Task: estimate the r2SCAN result for Sr2Pt3Ga4Ge (space group P-4m2).
Answer: ħω_p 4.64 eV, root mean square (RMS) electron velocity on the Fermi surface 5.95 ×10⁵ m/s, resistivity–mean free path product (ρλ) 14.3 ×10⁻¹⁶ Ω m², minimum plasma energy ħω_p 2.18 eV, Drude plasma energy (maximum over directions) 5.47 eV and ρ × λ (best axis) 10.3 ×10⁻¹⁶ Ω m²

Task: estimate the r2SCAN result for beta-Sn₄Ir (remark: metallic, and in good metals electrons carry most of the heat).
Answer: bulk modulus divided by modulus of rigidity 1.85, vl 3.86 km/s, shear wave velocity 2.16 km/s, average sound velocity 2.41 km/s, Debye characteristic temperature 251 K and minimum phonon thermal conductivity 0.56 W/mK
In the lab, it shows a Debye temperature of 256 K (from the low-temperature specific heat, on a single crystal).

Task: estimate the r2SCAN result for BaGe₆N₈ (space group Imm2, no. 44).
Answer: electron DOS effective mass 1.5 mₑ, effective conduction band density of states (300 K) 4.4e+19 cm⁻³, energy separation to the next conduction band 0.24 eV, effective mass of holes 1.7 mₑ, effective hole mass for density of states calculations 3.9 mₑ and Nv at 300 K 1.9e+20 cm⁻³

Task: estimate the r2SCAN result for Sm(SeO3)Cl (space group Pnma).
Answer: C11 32.6 GPa, C12 10.7 GPa, C13 36.2 GPa, C22 162 GPa, C23 25.2 GPa and C33 106 GPa

Task: estimate the r2SCAN result for In₂ZnMg (space group R3̄m, no. 166).
Answer: E_form 0.00 eV atom⁻¹

Q: What does r2SCAN give for InAgF₄ (space group Cmmm, no. 65)?
A: The splitting of the top two valence bands is 0.21 eV.

Q: What does r2SCAN+U give for WAmFeNaO₆ (space group P2₁, no. 4)?
A: The calculated minimum direct band gap is 0.53 eV and the calculated Eg^SOC is 0.33 eV.

Q: What does r2SCAN give for Ti3WIr2 (space group P4/mmm)?
A: The lightness in the CIE L*a*b* color space is 80, the CIE 1976 a* coordinate is 2, the colour coordinate b* is 3 and the CIELAB chroma C* is 4.

Task: estimate the r2SCAN result for Cr₂Sr₆Li₂ON₈ (space group P1̄, no. 2).
Answer: shear modulus μ 46.4 GPa, modulus of elasticity 117 GPa, lateral contraction ratio ν 0.26, density 4.48 g/cm³, bulk modulus B 79.4 GPa and universal anisotropy index (5G_V/GR + KV/KR − 6) 0.61

Task: estimate the r2SCAN+rVV10 result for LaBaKBr₆ (space group P3̄1c, no. 163).
Answer: Vzz(Br) 7.38 ×10²¹ V/m², η of the EFG at Br 0.69, Br quadrupolar coupling magnitude 55.1 MHz and max. NQR freq. (Br) 29.6 MHz

Q: What does r2SCAN+rVV10 give for La2GeAt2 (space group P-3m1)?
A: The splitting of the top two valence bands is 0.00 eV.

Q: What does r2SCAN+rVV10 give for C₂H₈Br₂Si₂ (space group Pbca, no. 61)?
A: The volume per atom is 13.7 Å^3/atom.
As measured, it has a volume of 14.41 Å³/atom (195 K, diffraction).

Q: What does r2SCAN give for AlGaPdNi (space group F4̄3m, no. 216)?
A: The ħω_p is 7.65 eV, the root mean square (RMS) electron velocity on the Fermi surface is 9.06 ×10⁵ m/s and the resistivity–mean free path product (ρλ) is 7.71 ×10⁻¹⁶ Ω m².

Q: What does r2SCAN give for Fe₂₅Ba₆S₂₇ (space group P4̄m2, no. 115)?
A: The average electron effective mass is 2.90 mₑ.

Task: estimate the r2SCAN result for AgPt₂Ni (space group R3m, no. 160).
Answer: nearest-neighbour Ni–Pt distance 2.59 angstrom and shortest Ag–Ag bond length 2.76 angstrom

Q: What does r2SCAN give for Rh₂Ni₂Y₃Si₄ (space group Immm, no. 71)?
A: The average Bader volume of Y is 14.9 Å3, the average Bader volume of Ni is 18.5 Å3, the average Bader volume of Rh is 18.9 Å3 and the average Bader volume of Si is 17.4 Å3.

Q: What does r2SCAN+rVV10 give for C₁₃H₄BF₁₀NO₂S (space group P1̄, no. 2)?
A: The number of electrons in occupied 2p states per C atom is 2.5, the occupied C 2p band center relative to the valence band maximum is -5.38 eV, the number of electrons in occupied 1s states per H atom is 0.6, the occupied H 1s band center relative to the valence band maximum is -5.70 eV, the number of electrons in occupied 2p states per B atom is 1.6 and the occupied B 2p band center relative to the valence band maximum is -4.61 eV.

Task: estimate the r2SCAN result for W₄ScY (space group F4̄3m, no. 216).
Answer: DOS at EF with SOC 1.06 per eV per atom and cohesive energy with SOC 6.24 eV atom⁻¹

Task: estimate the r2SCAN result for KPrPdO3 (space group C2/m).
Answer: K0 81 GPa

Q: What does r2SCAN+U give for CeSO₅H (space group P2₁/c, no. 14)?
A: The spacing between the uppermost valence band and the next one of like spin is 0.00 eV and the energy distance to the opposite-spin VBM is 2.43 eV.

Task: estimate the r2SCAN+rVV10 result for C₁₈H₂₂Br₄Hg₂S₂ (space group P1̄, no. 2).
Answer: average Bader volume of Hg 23.7 Å3, average Bader volume of C 10.3 Å3, average Bader volume of H 6.6 Å3, average Bader volume of S 22.0 Å3 and average Bader volume of Br 39.0 Å3

Q: What does r2SCAN give for Y2Rh5ZnGa2 (space group P4/mbm)?
A: The real part of the relative permittivity at 633 nm is -4.3 and the imaginary part of the relative permittivity at 633 nm is 20.

Task: estimate the r2SCAN result for AuPd₂Mg₂ (space group Cmc2₁, no. 36).
Answer: interband ε2 at 3 eV 8.7 and interband ε2 at 5 eV 4.0

Task: estimate the r2SCAN+U shifted to the HSE06 gap result for MnSb3(PO4)6 (space group P1).
Answer: index of refraction at 589 nm along a principal axis tilted 57° from b 1.64, n (λ = 589 nm, E at 16° to c) 1.67 and principal refractive index at 589 nm (15° from a) 1.68